Computed values

crystal, symmetry, theory, remark, result, lab value
zinc-blende CdTe, -, DFT-PBE, -, GH 13.35 GPa; Hill Young's modulus EH 35.59 GPa; c11 46.37 GPa; c12 29.95 GPa; c44 18.50 GPa, "shear modulus 14.2 GPa, Young's modulus 36.52 GPa (cubic), C11 53.8 GPa (single crystal, 300 K), C12 37.4 GPa (293 K), C44 19.6 GPa (zinc blende)"
AlSbP₂Cl₂, P2/m, SevenNet-l3i5 (machine-learned potential), doubtful: it relaxed to a cell whose proportions differ from the given one's by over 8%, GH 11.11 GPa; Hill Young's modulus EH 30.80 GPa, -
zinc-blende SiGe, F-43m, DFT-PBE, -, GH 55.32 GPa; Hill Young's modulus EH 133.1 GPa; E − E(P3m1) 6.02 meV per atom, -
Ga₃P₂Sb, P3m1, DFT-r2SCAN, -, GH 46.62 GPa; Hill Young's modulus EH 115.1 GPa; c11 139.4 GPa; c12 40.03 GPa; c13 33.30 GPa; c33 157.5 GPa, -